DFT-HSE06 predicts that wurtzite-derived Zn3WN4 has a calculated electronic band gap of 3.8 eV. When Zn3WN4 (Pmn21) is measured, the band gap is 4.0 eV (powder, diffuse reflectance).

DFT-r2SCAN gives SrTiN2 in P4/nmm a calculated electronic band gap of 1.2 eV. When SrTiN2 (P4/nmm) is measured, the band gap is 1.63 eV (polycrystal, optical absorption edge).

DFT-HSE06 predicts that Gd3InO6 in R-3, rhombohedral has a calculated electronic band gap of 5.0 eV.

DFT-r2SCAN predicts that FeCoP in Pnma, orthorhombic has a calculated electronic band gap of 0.0 eV.

DFT-r2SCAN predicts that Ho2Th in Immm, orthorhombic (remark: 4f levels left out) has a calculated electronic band gap of 0.0 eV.

GW (G₀W₀@HSE06) predicts that barium hexafluoroplatinate (BaPtF6) in R-3, rhombohedral has a calculated electronic band gap of 7.4 eV.

DFT-HSE06 gives PbTi2O6 in C2/m, monoclinic a calculated electronic band gap of 2.2 eV.

GW (G₀W₀@HSE06) gives 19H-SiC in P3m1 a calculated electronic band gap of 3.4 eV. Experimentally, SiC (α, P63mc) has a band gap of 3.03 eV.

DFT-HSE06 gives La2Pd2O5 in P4_2/m, tetragonal a calculated electronic band gap of 2.9 eV.

DFT-HSE06 gives B1 sodium hydride a calculated electronic band gap of 4.9 eV.

DFT-HSE06 predicts that CdPdTeO6 in P-31c, trigonal has a calculated electronic band gap of 3.4 eV.

DFT-r2SCAN predicts that TbNiGa in Pnma (remark: 4f levels left out) has a calculated electronic band gap of 0.0 eV.

G0W0 with spin-orbit coupling predicts that CsTa(PO4)2 in C2/m has a calculated electronic band gap of 6.4 eV.

DFT-HSE06 predicts that hexagonal potassium antimonide has a calculated electronic band gap of 1.0 eV. When it is measured, the band gap is 1.1 eV (hexagonal, Na3As type, n-type).

DFT-r2SCAN gives Cu2Al2SeS3 in C2 a calculated electronic band gap of 2.0 eV.

DFT-HSE06 gives NaCdAs in F-43m a calculated electronic band gap of 0.2 eV.